Simulation summary

Q: What does r2SCAN+U give for Ca2Cu6Pt7AuO24 (P-1, No. 2)?
A: The E_form is -0.96 eV atom⁻¹.

Task: estimate the r²SCAN result for WIr2 (Cmcm).
Answer: E-modulus 521 GPa

Task: estimate the r²SCAN result for Co2NiBe3 (P-3m1, No. 164) (remark: the magnetic order is undecided).
Answer: largest local moment 0.26 μB, volume magnetization μ0M 0.00 T, modulus of the electron spin polarization P(EF) 0.00 % and E(lowest non-FM order) − E(FM) -1 meV per magnetic atom

Task: estimate the r²SCAN result for H_i in SrAl2O4 (Pnma, No. 62).
Answer: binding energy of a single interstitial H atom -3.57 eV, lattice volume expansion due to a single hydrogen interstitial 5.7 Å^3 and change in the cell's net magnetic moment due to a single hydrogen interstitial 1 μB

Experiment gives Nb2O5 (orthorhombic T-phase, Pbam) a band gap of 3.42 eV (powder, UV-vis spectroscopy).
Task: estimate the HSE06 result for Nb2O5 (C2/m).
Answer: computed smallest valence-to-conduction band separation at the same k-point 4.14 eV

Q: What does r²SCAN give for SmYGe2 (Pmn21, No. 31) (remark: 4f moments left out)?
A: The magnetic moment is 0.00 μB per atom.

Q: What does r²SCAN give for Ba9Ni4Sn5O27 (Cm)?
A: The compression modulus is 113 GPa.

Task: estimate the r2SCAN+rVV10 result for SrCu2Te2 (Pnma, No. 62).
Answer: magnetic moment 0.00 μB per atom